Task: estimate the r2SCAN, harmonic result for tetragonal LuCdIn$_{2}$ in #123 (element: Cd).
Answer: lowest optical phonon at Γ (negative if imaginary) by r2SCAN 84 cm⁻¹, highest phonon at Γ without the LO shift by r2SCAN 145 cm⁻¹, lowest phonon among the waves that double the cell (negative if imaginary) by r2SCAN 43 cm⁻¹, most imaginary phonon (negative, or 0 if there is none) by r2SCAN 0 cm⁻¹, top of the phonon spectrum by r2SCAN 157 cm⁻¹ and mean phonon frequency by r2SCAN 96 cm⁻¹

Task: estimate the r2SCAN, harmonic result for tetragonal Pt$_{4}$ZnAlSi in #123.
Answer: lowest optical phonon at Γ (negative if imaginary) by r2SCAN 67 cm⁻¹, highest phonon at Γ without the LO shift by r2SCAN 384 cm⁻¹, lowest phonon among the waves that double the cell (negative if imaginary) by r2SCAN 49 cm⁻¹, most imaginary phonon (negative, or 0 if there is none) by r2SCAN 0 cm⁻¹, top of the phonon spectrum by r2SCAN 384 cm⁻¹ and mean phonon frequency by r2SCAN 173 cm⁻¹

Task: estimate the r2SCAN, harmonic result for monoclinic IrSbP in #14 (element: Sb).
Answer: lowest optical phonon at Γ (negative if imaginary) by r2SCAN 101 cm⁻¹, highest phonon at Γ without the LO shift by r2SCAN 460 cm⁻¹, lowest phonon among the waves that double the cell (negative if imaginary) by r2SCAN 63 cm⁻¹, most imaginary phonon (negative, or 0 if there is none) by r2SCAN 0 cm⁻¹, top of the phonon spectrum by r2SCAN 460 cm⁻¹ and mean phonon frequency by r2SCAN 226 cm⁻¹

Q: What does r2SCAN, harmonic give for orthorhombic HfTcSb in #62 (element: Sb)?
A: The lowest optical phonon at Γ (negative if imaginary) by r2SCAN is 58 cm⁻¹, the highest phonon at Γ without the LO shift by r2SCAN is 263 cm⁻¹, the lowest phonon among the waves that double the cell (negative if imaginary) by r2SCAN is 42 cm⁻¹, the most imaginary phonon (negative, or 0 if there is none) by r2SCAN is 0 cm⁻¹, the top of the phonon spectrum by r2SCAN is 264 cm⁻¹ and the mean phonon frequency by r2SCAN is 152 cm⁻¹.

Task: estimate the r2SCAN, harmonic result for triclinic Tl$_{4}$(OH)Cl$_{3}$ in #1.
Answer: lowest optical phonon at Γ (negative if imaginary) by r2SCAN 13 cm⁻¹, highest phonon at Γ without the LO shift by r2SCAN 3768 cm⁻¹, lowest phonon among the waves that double the cell (negative if imaginary) by r2SCAN 4 cm⁻¹, most imaginary phonon (negative, or 0 if there is none) by r2SCAN 0 cm⁻¹, top of the phonon spectrum by r2SCAN 3769 cm⁻¹ and mean phonon frequency by r2SCAN 259 cm⁻¹

Q: What does r2SCAN, harmonic give for trigonal BaSi$_{2}$B$_{2}$O$_{8}$ in #147?
A: The lowest optical phonon at Γ (negative if imaginary) by r2SCAN is 68 cm⁻¹, the highest phonon at Γ without the LO shift by r2SCAN is 1298 cm⁻¹, the lowest phonon among the waves that double the cell (negative if imaginary) by r2SCAN is 23 cm⁻¹, the most imaginary phonon (negative, or 0 if there is none) by r2SCAN is 0 cm⁻¹, the top of the phonon spectrum by r2SCAN is 1431 cm⁻¹ and the mean phonon frequency by r2SCAN is 566 cm⁻¹.

Task: estimate the r2SCAN+rVV10, harmonic result for K4OBr2 in I4/mmm (element: K).
Answer: lowest optical phonon at Γ (negative if imaginary) by r2SCAN 53 cm⁻¹, highest phonon at Γ without the LO shift by r2SCAN 301 cm⁻¹, lowest phonon among the waves that double the cell (negative if imaginary) by r2SCAN 20 cm⁻¹, most imaginary phonon (negative, or 0 if there is none) by r2SCAN 0 cm⁻¹, top of the phonon spectrum by r2SCAN 354 cm⁻¹ and mean phonon frequency by r2SCAN 123 cm⁻¹

Task: estimate the r2SCAN, harmonic result for orthorhombic CaBC$_{5}$ in #38.
Answer: lowest optical phonon at Γ (negative if imaginary) by r2SCAN 143 cm⁻¹, highest phonon at Γ without the LO shift by r2SCAN 1397 cm⁻¹, lowest phonon among the waves that double the cell (negative if imaginary) by r2SCAN -12 cm⁻¹ and top of the phonon spectrum by r2SCAN 1398 cm⁻¹

Q: What does r2SCAN, harmonic give for SrNiSi3 in I4mm (element: Ni)?
A: The lowest optical phonon at Γ (negative if imaginary) by r2SCAN is 149 cm⁻¹, the highest phonon at Γ without the LO shift by r2SCAN is 352 cm⁻¹, the lowest phonon among the waves that double the cell (negative if imaginary) by r2SCAN is 107 cm⁻¹, the most imaginary phonon (negative, or 0 if there is none) by r2SCAN is 0 cm⁻¹, the top of the phonon spectrum by r2SCAN is 352 cm⁻¹ and the mean phonon frequency by r2SCAN is 220 cm⁻¹.

Q: What does r2SCAN+rVV10, harmonic give for trigonal PdPtHfS$_{6}$ in #156?
A: The lowest optical phonon at Γ (negative if imaginary) by r2SCAN is 24 cm⁻¹, the highest phonon at Γ without the LO shift by r2SCAN is 346 cm⁻¹, the lowest phonon among the waves that double the cell (negative if imaginary) by r2SCAN is 14 cm⁻¹, the most imaginary phonon (negative, or 0 if there is none) by r2SCAN is 0 cm⁻¹, the top of the phonon spectrum by r2SCAN is 355 cm⁻¹ and the mean phonon frequency by r2SCAN is 238 cm⁻¹.

Task: estimate the r2SCAN, harmonic result for cubic Ru$_{2}$CdTe in #225 (element: Te).
Answer: lowest optical phonon at Γ (negative if imaginary) by r2SCAN 114 cm⁻¹, highest phonon at Γ without the LO shift by r2SCAN 184 cm⁻¹, lowest phonon among the waves that double the cell (negative if imaginary) by r2SCAN 87 cm⁻¹, most imaginary phonon (negative, or 0 if there is none) by r2SCAN 0 cm⁻¹, top of the phonon spectrum by r2SCAN 207 cm⁻¹ and mean phonon frequency by r2SCAN 135 cm⁻¹

Q: What does r2SCAN, harmonic give for delafossite CuInO$_{2}$ in #166?
A: The lowest optical phonon at Γ (negative if imaginary) by r2SCAN is 128 cm⁻¹, the highest phonon at Γ without the LO shift by r2SCAN is 671 cm⁻¹, the lowest phonon among the waves that double the cell (negative if imaginary) by r2SCAN is 38 cm⁻¹, the most imaginary phonon (negative, or 0 if there is none) by r2SCAN is 0 cm⁻¹, the top of the phonon spectrum by r2SCAN is 723 cm⁻¹ and the mean phonon frequency by r2SCAN is 312 cm⁻¹.
Measurements on it find a highest zone-centre phonon of 678 cm⁻¹ (3-layer polytype, powder, Raman).

Q: What does r2SCAN, harmonic give for hexagonal Pt$_{2}$InSb in #187?
A: The lowest optical phonon at Γ (negative if imaginary) by r2SCAN is 76 cm⁻¹, the highest phonon at Γ without the LO shift by r2SCAN is 183 cm⁻¹, the lowest phonon among the waves that double the cell (negative if imaginary) by r2SCAN is 47 cm⁻¹, the most imaginary phonon (negative, or 0 if there is none) by r2SCAN is 0 cm⁻¹, the top of the phonon spectrum by r2SCAN is 197 cm⁻¹ and the mean phonon frequency by r2SCAN is 114 cm⁻¹.

Q: What does r2SCAN+rVV10, harmonic give for antiperovskite La$_{3}$SnC?
A: The lowest optical phonon at Γ (negative if imaginary) by r2SCAN is 77 cm⁻¹, the highest phonon at Γ without the LO shift by r2SCAN is 220 cm⁻¹, the lowest phonon among the waves that double the cell (negative if imaginary) by r2SCAN is 25 cm⁻¹, the most imaginary phonon (negative, or 0 if there is none) by r2SCAN is 0 cm⁻¹, the top of the phonon spectrum by r2SCAN is 407 cm⁻¹ and the mean phonon frequency by r2SCAN is 128 cm⁻¹.

Q: What does r2SCAN, harmonic give for hexagonal NaBO$_{2}$ in #176 (element: Na)?
A: The lowest optical phonon at Γ (negative if imaginary) by r2SCAN is 79 cm⁻¹, the highest phonon at Γ without the LO shift by r2SCAN is 1546 cm⁻¹, the lowest phonon among the waves that double the cell (negative if imaginary) by r2SCAN is 20 cm⁻¹, the most imaginary phonon (negative, or 0 if there is none) by r2SCAN is 0 cm⁻¹, the top of the phonon spectrum by r2SCAN is 1556 cm⁻¹ and the mean phonon frequency by r2SCAN is 530 cm⁻¹.

Q: What does r2SCAN, harmonic give for orthorhombic YSiH in #63 (element: H)?
A: The lowest optical phonon at Γ (negative if imaginary) by r2SCAN is 140 cm⁻¹, the highest phonon at Γ without the LO shift by r2SCAN is 911 cm⁻¹, the lowest phonon among the waves that double the cell (negative if imaginary) by r2SCAN is 99 cm⁻¹, the most imaginary phonon (negative, or 0 if there is none) by r2SCAN is 0 cm⁻¹, the top of the phonon spectrum by r2SCAN is 978 cm⁻¹ and the mean phonon frequency by r2SCAN is 450 cm⁻¹.